Crystal & Symmetry & System & Functional & Remark & Bulk modulus [GPa] & experimental value \\
\hline
Ga5AlSb6 & No. 157 & - & PET-OMat-S (machine-learned potential) & - & 44 & - \\
zinc-blende HgTe & - & - & r2SCAN & - & 40 & bulk modulus 42.3 GPa (zincblende) \\
Sr2NbZrO6 & No. 123 & - & MACE-MPA-0 (machine-learned potential) & - & 158 & - \\
Ru & No. 225 & - & LDA & - & 365 & Ru (P63/mmc): bulk modulus 320 GPa \\
Ga3NAs2 & No. 119 & - & PBEsol & - & 90 & - \\
Zr4NbN5 & No. 71 & - & PET-OMat-S (machine-learned potential) & - & 249 & - \\
Hf4ZrTiSi2O16 & No. 115 & - & PET-OMat-S (machine-learned potential) & - & 196 & - \\
MgSnN2 & No. 156 & constrained to the MgGeN2 lattice & r2SCAN & - & 247 & - \\
PdNiSi2 & No. 31 & - & PET-OMat-S (machine-learned potential) & - & 150 & - \\
W6Mo & No. 69 & - & PET-OMat-S (machine-learned potential) & - & 287 & - \\
Sc & No. 225 & - & PBE & - & 51 & Sc (P63/mmc): bulk modulus 56 GPa (polycrystal, 298 K) \\
zinc-blende GaN & F-43m & - & PET-MAD-S 1.6 (machine-learned potential) & - & 189 & GaN (hexagonal, P63mc): bulk modulus 210 GPa (Voigt average of measured single-crystal stiffnesses) \\
Hf4ZrS2Se8 & No. 164 & - & PET-OMAD-S+D3(BJ) (machine-learned potential) & - & 45 & - \\
L12 NiAu3 & No. 221 & - & EAM (force field) & - & 164 & - \\
bcc Ta & - & at a pressure of 2 GPa & BLYP & - & 195 & Ta (Im-3m) at ambient pressure: bulk modulus 196.3 GPa \\
InSb-I & - & - & PBE & - & 37 & bulk modulus 47 GPa (zincblende) \\
AgPdMn2As2 & P-4m2 & - & SevenNet-l3i5 (machine-learned potential) & not the ground state & 89 & - \\
alpha-Mg3Sb2 & - & constrained to the Mg3Bi2 lattice & PBEsol+SOC & - & 32 & unstrained Mg3Sb2 (trigonal CaAl2Si2-type, P-3m1): bulk modulus 38 GPa (300 K, equation of state fit to powder XRD) \\
ordered GeS0.75Se0.25 & No. 166 & - & PET-OMAD-S (machine-learned potential) & - & 70 & - \\
Cs2Na2PBr & No. 99 & - & PBE & - & 12 & - \\
B2 MgLu & Pm-3m & - & MACE-MPA-0 (machine-learned potential) & - & 47 & - \\
TiTaC2 & No. 123 & - & r2SCAN & - & 306 & - \\
GaSb & No. 107 & at a pressure of 1.5 GPa & optB88-vdW & - & 50 & GaSb (F-43m) at ambient pressure: bulk modulus 57 GPa \\
PdIrSi & No. 189 & - & PET-OMat-S (machine-learned potential) & - & 211 & - \\